Computed values

HfZr3S4Se4 (P3), Sb(S) center (next to 1 Hf and 2 Zr), 1 out of 12 by rVV10 (remark: doubtful) -> total spin magnetic moment of the cell 0.241 μ_B, maximum spin magnetic moment on a single atom 0.053 μ_B
BaInSb (Pnma) by PBEsol -> lowest Γ-point phonon frequency excluding acoustic modes (imaginary reported as negative) 24.78 cm⁻¹
orthorhombic PdGe by SOGGA -> density of electronic states g(E) within roughly 0.2 eV on either side of the Fermi level 0.269 states/eV per atom
Cu7In (Fm-3m), neutral Va(In) center, 32-atom simulation cell by r2SCAN -> mean outward relaxation of the nearest neighbours around the defect -0.104 Å, maximum change in position of a host atom 0.104 Å
Zr8C3N2 (C2/m), (110) slab, t_film = 5.6 Å by HISS (remark: doubtful: it includes the strain energy of another functional's geometry) -> surface energy per unit area 2.28 J/m²
In4NP3 (Amm2), neutral P vacancy (site 2 of 2), 32-atom cell by r2SCAN -> mean outward relaxation of the nearest neighbours around the defect -0.221 Å, maximum change in position of a host atom 0.439 Å
3R-AgInO2, Cd(In) center, 1 out of 7 by r2SCAN+D4 (remark: doubtful) -> total spin magnetic moment of the cell 1 μ_B
CrPS4 (C2/m), Sb(P) center, 1 out of 6 by DD-RSH-CAM -> calculated largest spacing between adjacent energy levels near the Fermi level 2.176 eV, calculated ε(lowest unoccupied) − ε(highest occupied) 2.176 eV, total spin magnetic moment of the cell 18 μ_B, maximum spin magnetic moment on a single atom 3.025 μ_B [experimental value: undoped CrPS4 (C2/m): optical gap = 1.4 eV (optical absorption edge)]
GaSiO3 (P-31m), (10-10) slab, t_film = 8.1 Å by r2SCAN -> ionisation energy 7.74 eV
Hf2TiS5Se (Cm), 2D form, 2-layer by HSE06+D3 -> EA 5.25 eV
La2RuIrP2O2 (P-4m2), neutral P-on-Ir antisite, 32-atom cell by HSE06 -> density of electronic states g(E) within roughly 0.4 eV on either side of the Fermi level 0.126 states/eV per atom
MgC2 (P42/mnm), (110) slab, t_film = 8.3 Å by PBEsol -> ionisation energy 6.28 eV
HfTi7Zn4N4 (C2/m), near configuration by r2SCAN+SOC (remark: doubtful: it includes the strain energy of another functional's geometry) -> pair binding energy (negative = bound) -0.043 eV
MgAg2SnSe4 (I-42m) by MACE-MPA-0 (machine-learned potential) -> formation energy per atom -0.50 eV/atom
Hf3Rh2NiGa3 (P-62m), (10-10) slab, t_film = 12.3 Å by SOGGA -> calculated bandgap energy 0.00 eV
InAl2NAs2 (Cm), (010) slab, t_film = 7.5 Å by MS-PBEl -> ionisation energy 5.05 eV